Computed values

crystal  symmetry  case  method  remark  formation energy [eV atom⁻¹]  experiment
FeNiTe2  P-3m1, trigonal  -  PET-OMat-S (machine-learned potential)  -  -0.05  -
Zr2Sn2S5Se3  Pm, monoclinic  -  PET-OMAD-S+D3(BJ) (machine-learned potential)  -  -0.97  -
Na2CeYSe4  C2/m, monoclinic  -  SevenNet-0+D3(BJ) (machine-learned potential)  -  -1.70  -
PbBi2Te4  R3m  -  r2SCAN  doubtful: it includes the strain energy of another functional's geometry  -0.30  PbBi2Te4 (R-3m): formation enthalpy = -0.2495 eV/atom (298 K)
Pd5Pt3Ge4Si4  Pm, monoclinic  -  PBE  doubtful: it includes the strain energy of another functional's geometry  -0.52  -
TiVGe2Si2  F222, orthorhombic  -  LDA  doubtful: it includes the strain energy of another functional's geometry  -0.46  -
CoNiGeSi  Pmm2, orthorhombic  -  PBEsol  doubtful: it includes the strain energy of another functional's geometry  -0.37  -
Al5GaN4AsP  P3, trigonal  -  LDA  -  -0.89  -
t-zirconia  -  -  revPBE  -  -3.28  ZrO2 (phase not stated): formation enthalpy = -1080 kJ/mol (298 K)
delta′-dititanium nitride  -  -  SevenNet-l3i5 (machine-learned potential)  -  -1.36  Ti2N (P42/mnm): formation enthalpy = -397.4 kJ/mol (handbook value quoted as experimental)
CdZnSe2  R3m, rhombohedral  -  revPBE+D3(BJ)  doubtful: it includes the strain energy of another functional's geometry  -0.54  -
B2O3 (boron oxide)  R-3c, rhombohedral  two-dimensional crystal, 1 layer  MACE-MPA-0 (machine-learned potential)  doubtful: it includes the strain energy of another functional's geometry  -2.50  -
SnMgTiTe4  R3m  sheet, 1 layer  PET-OMat-S (machine-learned potential)  doubtful: it includes the strain energy of another functional's geometry  -0.47  -
BiInTe3  C2/m, monoclinic  -  PET-OMat-S+D3(BJ) (machine-learned potential)  -  -0.22  -
Ti2GeO6  C222, orthorhombic  -  revPBE  doubtful: it includes the strain energy of another functional's geometry  -2.46  -
AlGa7P2As6  Cm, monoclinic  -  PBE  doubtful: it includes the strain energy of another functional's geometry  -0.36  -
AgIn  P-6m2, hexagonal  -  PBE  -  0.02  -
Ga2AlAs3  Imm2, orthorhombic  -  MACE-MPA-0 (machine-learned potential)  -  -0.40  -
Ti6TaNbSi8  Cmmm, orthorhombic  -  revTPSS  doubtful: it includes the strain energy of another functional's geometry  -0.60  -
Li2AuGa  F-43m  -  PBEsol  -  -0.52  -
6R-tantalum disulfide  -  two-dimensional crystal, 1 layer  r2SCAN  doubtful: it includes the strain energy of another functional's geometry  -1.17  -
YSc4N5  I4/m, tetragonal  -  LDA  doubtful: it includes the strain energy of another functional's geometry  -2.31  -
Pb2SnSTe2  Cm, monoclinic  -  r2SCAN  -  -0.44  -
SrAgNiAs2  I-4m2  -  PET-OMat-S (machine-learned potential)  -  -0.46  -